Compound, Space group, Case, Method, Remark, Result, experiment
cubic rubidium cadmium trifluoride, "Pm-3m, #221", -, PBEsol+D3(BJ), doubtful, hole conductivity effective mass (directional harmonic mean) 0.960 m_0, -
FeIr3, "Pm-3m, #221", lattice fixed to that of UIr3, PET-OMat-S (machine-learned potential), -, longitudinal sound speed in the polycrystalline material 3.107 km s⁻¹; aggregate shear-wave velocity V_S 2.329 km s⁻¹; Debye temperature Θ_D from the average sound velocity 292.2 K, -
Zn3CdHfO6, "R3m, #160", -, DFT (r2SCAN), -, mean density of states in a window of roughly ±0.4 eV centred on E_F 0.262 states/eV per atom, -
CuTiN2, "Pnma, #62", -, PET-OMat-S (machine-learned potential), without LO-TO splitting, maximum zone-center phonon frequency (no LO-TO splitting) 664 cm^-1, -
C5H4N2O2, "P21/m, #11", -, HSE06+D3, -, mean atomic volume 9.8 A^3/atom, "volume = 10.17 Å³/atom (293 K, diffraction)"
Zr6Al2PN, "C2/m, #12", -, PET-OMat-S (machine-learned potential), -, formation energy from the elements -0.87 eV per atom, -
Ti3NbZn8, "P3m1, #156", -, PET-OMat-S (machine-learned potential), without LO-TO splitting, maximum zone-center phonon frequency (no LO-TO splitting) 304 cm^-1, -
Au4CoSn2S7, "C2, #5", -, hybrid DFT (HSE06), not the ground state, conduction-band effective mass 1.41 m_0, -
Au5AgSb, "P4/mmm, #123", -, vdW-DF, -, mean density of states in a window of roughly ±0.2 eV centred on E_F 0.410 states/eV per atom, -
In3GaO, "Pm-3m, #221", -, TM, -, formation energy from the elements -0.18 eV per atom, -
wurtzite GaP, P63mc, +3.38% shear strain between [1-100] and [11-20], DFT (PBEsol), -, hole conductivity effective mass (directional harmonic mean) 0.259 m_0; strain energy per atom 3.832 meV atom⁻¹; shear stress 1.805 GPa, unstrained GaP (F-43m): hole mass = 0.5 m_e (mean value)
CoAuCu4, Pmmm, -, PBEsol+DMFT, -, calculated bandgap energy 0.00 eV, -
Ga5AlP2As4, Pmm2, +5.4% shear strain between [010] and [001], SCAN, -, conduction-band effective mass 0.17 m_0, -
CaSnS2, "P4/mmm, #123", -, DFT (PBEsol), -, mean atomic volume 23.1 A^3/atom, -
YZrTiNi9, R3m, "+2% biaxial strain in the (0001) plane, other dimensions held", vdW-DF2, -, mean density of states in a window of roughly ±0.4 eV centred on E_F 1.147 states/eV per atom, -
VFeNi2, P4/mmm, -, DFT (PBEsol), doubtful, mean density of states in a window of roughly ±0.2 eV centred on E_F 0.800 states/eV per atom; mean Fermi speed 1.844 10⁵ m/s; electron spin polarization in an energy window around E_F -86.67 %; largest on-site spin moment 1.456 μ_B, -
BaLaFeO4, I4mm, -, DFT (r2SCAN), -, mean density of states in a window of roughly ±0.2 eV centred on E_F 0.208 states/eV per atom; electron spin polarization in an energy window around E_F -72.25 %; largest on-site spin moment 3.943 μ_B, -
Nb2Cu, "I4/mcm, #140", -, DFT-LDA, -, mean density of states in a window of roughly ±0.2 eV centred on E_F 0.888 states/eV per atom, -
BaAg2SiO3Se, "Cmm2, #35", "(100) plane strained biaxially by +2%, remaining dimensions unchanged", revPBE0, -, calculated direct band gap 2.306 eV, -
gallium(II) sulfide (GaS), "P63/mmc, #194", initialized in the NiAs-type phase, MVS, -, calculated bandgap energy 0.00 eV, "GaS (2H beta layered hexagonal, P63/mmc): band gap = 2.58 eV (300 K, optical absorption)"
TiWO5, "Amm2, #38", -, DFT (r2SCAN), -, calculated bandgap energy 0.00 eV, -
UPdAs2, P4/nmm, -, DFT-LDA, -, mean density of states in a window of roughly ±0.2 eV centred on E_F 1.602 states/eV per atom; electron spin polarization in an energy window around E_F 75.97 %; largest on-site spin moment 1.147 μ_B, "ordered moment = 1.69 μB (for U, at 8.7 K, by neutron diffraction)"
Ag2POF5, "Imm2, #44", -, SOGGA, -, conduction-band effective mass 0.56 m_0, -
Hf4BC3, Pm-3m, +2.4% uniaxial strain along [111], MS2, -, mean density of states in a window of roughly ±0.2 eV centred on E_F 0.261 states/eV per atom; strain energy per atom 8.004 meV atom⁻¹; axial stress under uniaxial loading (tensile positive) 8.683 GPa, -
Sc6RuSe2, "P-62m, #189", pressure: 3 GPa, DFT (r2SCAN), -, volumetric strain -3.356 %, -
Sr4Te3, "R-3m, #166", uniaxial strain ∥ [1-100]: -1.6%, GAM, -, calculated bandgap energy 0.00 eV, -
CuMo8, "I4/mmm, #139", "uniaxial strain ∥ [110]: +1.5%, transverse dimensions constant", PET-OMAD-S (machine-learned potential), -, strain energy per atom 3.242 meV atom⁻¹; axial stress under uniaxial loading (tensile positive) 4.571 GPa, -
Rb2GeBr2I2, "I4/mmm, #139", "(001) biaxial strain, ε = +2%", DFT (PBEsol), -, mean atomic volume 39.3 A^3/atom, -
Re3Ir, "Pm-3m, #221", -, DFT (r2SCAN), -, unit-cell edge length a 3.874 angstrom; calculated density 21.44 g/cc; average nearest-neighbor distance 2.739 angstrom; min. Re–1NN distance 2.739 angstrom; distance from rhenium to the furthest atom in its first coordination sphere 2.739 angstrom, -
Fe6SiGe, "P4/mmm, #123", spin polarization neglected, rMGGAC, -, mean density of states in a window of roughly ±0.2 eV centred on E_F 1.496 states/eV per atom, -
Y2AlCo3, "R-3m, #166", lattice fixed to that of Y2FeCo3, DFT (PBEsol), -, mean density of states in a window of roughly ±0.2 eV centred on E_F 1.128 states/eV per atom, -
WInOCl4, "C2/m, #12", lattice fixed to that of WInOBr4, r2SCAN+rVV10, -, calculated bandgap energy 0.00 eV, -